DFT results

According to PBE, MnGeS2 (No. 47) has a largest atomic spin magnetic moment of 4.492 Bohr magnetons.
According to PBE, antiperovskite RhFe3N (+1% (001) biaxial strain, out-of-plane dimension fixed) has a largest atomic spin magnetic moment of 2.558 Bohr magnetons, a strain energy of 2.910 meV atom⁻¹ and a direction-averaged in-plane stress σ_ip (positive for tension) of 4.162 GPa.
According to PBEsol, lacunar spinel GaMo4Se8 has a largest atomic spin magnetic moment of 0.167 Bohr magnetons.
At the revPBE level, YGdN2 (No. 187) (P = 10 GPa) shows a largest atomic spin magnetic moment of 6.885 Bohr magnetons.
Experimentally, unstrained CrF2 (monoclinic distorted rutile, P21/c) has an ordered moment of 3.6 μB (for Cr, neutron powder diffraction). At the r2SCAN level, CrF2 (P21/c) (+1.5% uniaxial strain along [100]) shows a largest atomic spin magnetic moment of 3.769 Bohr magnetons, a strain energy of 0.349 meV atom⁻¹ and a stress along the uniaxial loading direction (positive for tension) of 0.810 GPa.
According to r2SCAN+rVV10, SnVS4 (No. 164) has a largest atomic spin magnetic moment of 1.288 Bohr magnetons.
At the PBE level, Sn4Cu5Co3Ca3 (No. 9) shows a largest atomic spin magnetic moment of 0.960 Bohr magnetons.
At the PBE level, Sn4CrLu (No. 65) shows a largest atomic spin magnetic moment of 3.060 Bohr magnetons.
According to PBEsol, a free-standing 2D crystal of vanadium diselenide (VSe2) (in the unit cell of NbSe2) has a largest atomic spin magnetic moment of 0.953 Bohr magnetons.
At the r2SCAN level, Pb2NiV2O8 (P21/m) shows a largest atomic spin magnetic moment of 1.630 Bohr magnetons.
At the PBE+U level, PtMnPbO4 (No. 55) shows a largest atomic spin magnetic moment of 4.590 Bohr magnetons.
According to revTPSS, Ti3NbO8 (No. 12) has a largest atomic spin magnetic moment of 0.211 Bohr magnetons.
In the lab, unstrained MnO2 (P42/mnm) shows an ordered moment of 2.34 μB (for Mn). At the r2SCAN level, pyrolusite (manganese dioxide) ((001) plane strained biaxially by -0.5%) shows a largest atomic spin magnetic moment of 2.374 Bohr magnetons.
When unstrained K2NiF4 (K2NiF4 type, I4/mmm) is measured, the ordered moment is 2 μB (for Ni). At the PBEsol+U level, layered perovskite potassium tetrafluoronickelate(II) ((001) plane strained biaxially by +2.4%) shows a largest atomic spin magnetic moment of 1.846 Bohr magnetons.
According to HSE06, a free-standing 2D crystal of MoTiHfS6 (in the unit cell of HfSnMoS6) has a largest atomic spin magnetic moment of 1.818 Bohr magnetons.
At the PBE+U level, spinel cobalt chromite shows a largest atomic spin magnetic moment of 2.940 Bohr magnetons.